{"formula": "Ru2Ga3", "sg": "I4/mmm", "case": "-0.75% uniaxial strain along [100]", "xc": "HISS", "electronic density of states near the Fermi level (within about 0.2 eV) [states/eV per atom]": 0.227, "E(ε) − E(0) [meV/atom]": 0.665, "axial stress under uniaxial loading (tensile positive) [GPa]": -2.066}
{"formula": "InAlSb2", "sg": "P-4m2", "xc": "DFT-PBEsol", "average volume per atom [A^3/atom]": 32}
{"formula": "Co2RhTi3", "sg": "P4/mmm", "xc": "DFT-PBEsol", "polycrystalline shear wave velocity [km/s]": 2.545, "θD from the mean sound velocity [K]": 361.1}
{"formula": "Pb4GeTe5", "sg": "Immm", "xc": "DFT-r2SCAN", "formation energy from the elements [eV atom⁻¹]": -0.4}
{"formula": "AlGa2P2Sb", "sg": "I-4m2", "xc": "DFT-HSE06", "theoretical lowest direct band-gap energy E_dir [eV]": 1.267}
{"formula": "Ba2Ag2AsSb", "sg": "P-6m2", "xc": "DFT-HSE06", "elastic stiffness constant C13 [GPa]": 21.60, "elastic stiffness constant C33 [GPa]": 59.52, "elastic stiffness constant C44 [GPa]": 25.76, "VRH Poisson's ratio": 0.228, "polycrystalline longitudinal elastic wave velocity vl [km/s]": 3.626, "polycrystalline shear wave velocity [km/s]": 2.152}
{"formula": "SnSi2", "sg": "I-4m2", "case": "at 4 GPa", "xc": "DFT-HSE06", "theoretical lowest direct band-gap energy E_dir [eV]": 0.785}
{"formula": "BiGaNb6", "sg": "Pm-3", "xc": "DFT-PBEsol", "average volume per atom [A^3/atom]": 18}
{"formula": "Sc4Zr2In2ON", "sg": "I4/mmm", "xc": "DFT-PBEsol", "average volume per atom [A^3/atom]": 17}
{"formula": "Cu4SiGeS6", "sg": "Cm", "xc": "TASK", "remark": "doubtful: the gap is so narrow that the bands may be inverted", "me* [m₀]": 0.42}
{"formula": "Zr3Nb2MoN6", "sg": "P3m1", "xc": "AM05", "electronic density of states near the Fermi level (within about 0.4 eV) [states/eV per atom]": 0.397}
{"formula": "Fe2LaGe2", "sg": "I4/mmm", "xc": "HSE12", "lowest zone-centre optic mode frequency (negative when imaginary) [cm-1]": 102.8}
{"formula": "monoclinic copper germanium sulfide", "sg": "Cc", "xc": "PET-OMat-S (machine-learned potential)", "remark": "without LO-TO splitting", "highest-frequency Γ mode without LO–TO splitting [cm-1]": 374}
{"formula": "InNbHf2", "sg": "Cmmm", "xc": "HSEsol", "average volume per atom [A^3/atom]": 20}
{"formula": "SrAs2SeS3", "sg": "P1", "xc": "MS-PBEl", "remark": "doubtful", "hole effective mass mh* harmonically averaged over directions [m₀]": 1.821}
{"formula": "Tl2CdSiSe4", "sg": "I-42m", "xc": "PET-OMat-S (machine-learned potential)", "formation energy from the elements [eV atom⁻¹]": -0.5}
{"formula": "NbTa5N6", "sg": "Imm2", "xc": "DFT-r2SCAN", "average volume per atom [A^3/atom]": 11}
{"formula": "GaIn3P2As2", "sg": "Cm", "xc": "DFT-r2SCAN", "formation energy from the elements [eV atom⁻¹]": -0.4}
{"formula": "Li2K2SeTe", "sg": "P4mm", "case": "+1.2% uniaxial strain along [110]", "xc": "DFT (LDA)", "lowest zone-centre optic mode frequency (negative when imaginary) [cm-1]": 81.47, "direction-averaged optical dielectric constant": 4.462, "isotropically averaged refractive index n(λ → ∞)": 2.112}
{"formula": "TaTi2N3", "sg": "I4/mmm", "xc": "SOGGA", "average volume per atom [A^3/atom]": 10}
{"formula": "NbTaHf4C6", "sg": "C2/m", "xc": "SOGGA11", "average volume per atom [A^3/atom]": 12}
{"formula": "NbAlPb2O6", "sg": "Fm-3m", "xc": "DFT-PBEsol", "highest zone-center phonon frequency of the computed cell [cm-1]": 807.6, "VRH Poisson's ratio": 0.280, "polycrystalline longitudinal elastic wave velocity vl [km/s]": 5.980, "polycrystalline shear wave velocity [km/s]": 3.305, "θD from the mean sound velocity [K]": 479.2}
{"formula": "Zn2STe", "sg": "P3m1", "xc": "DFT-HSE06", "average volume per atom [A^3/atom]": 24}
{"formula": "V2GaInO8", "sg": "C2/m", "xc": "DFT-r2SCAN", "remark": "doubtful", "me* [m₀]": 3.30}
{"formula": "half-Heusler SnPdZr", "xc": "optB88-vdW", "average volume per atom [A^3/atom]": 22, "experiment": "volume 21.05 Å³/atom (diffraction)"}
{"formula": "PtMn3", "sg": "P4mm", "xc": "DFT (LDA)", "remark": "not the ground state", "net magnetic moment μ [μ_B/atom]": 0.0}
{"formula": "MgSc2Ag", "sg": "Fm-3m", "xc": "DFT-HSE06", "average volume per atom [A^3/atom]": 21}
{"formula": "WMgF6", "sg": "Fm-3m", "xc": "PET-MAD-S 1.6 (machine-learned potential)", "G_Hill [GPa]": 34.63, "Young's modulus (Voigt–Reuss–Hill average) [GPa]": 91.30, "elastic stiffness constant C11 [GPa]": 220.3, "elastic stiffness constant C12 [GPa]": 15.41, "elastic stiffness constant C44 [GPa]": 13.25, "VRH Poisson's ratio": 0.318}
{"formula": "AlCu2Sr2", "sg": "Immm", "xc": "DFT-HSE06", "bulk modulus [GPa]": 32}
{"formula": "orthorhombic lanthanum tantalate", "case": "-1.2% biaxial strain in the (010) plane", "xc": "r²SCAN+D3(BJ)-ATM", "direction-averaged optical dielectric constant": 4.688, "isotropically averaged refractive index n(λ → ∞)": 2.165, "experiment": "unstrained LaTaO4 (monoclinic P21/c): electronic permittivity 4.63 (ceramic, 300 K, infrared reflectivity fit)"}
{"formula": "Ca2AsPS6", "sg": "R3", "xc": "r²SCAN+D3(BJ)", "remark": "without LO-TO splitting", "highest-frequency Γ mode without LO–TO splitting [cm-1]": 572}
{"formula": "Ag3BaSi", "sg": "I4mm", "xc": "PET-OMAD-S (machine-learned potential)", "elastic stiffness constant C44 [GPa]": 24.98, "VRH Poisson's ratio": 0.353, "polycrystalline longitudinal elastic wave velocity vl [km/s]": 3.592, "polycrystalline shear wave velocity [km/s]": 1.713, "θD from the mean sound velocity [K]": 203.8}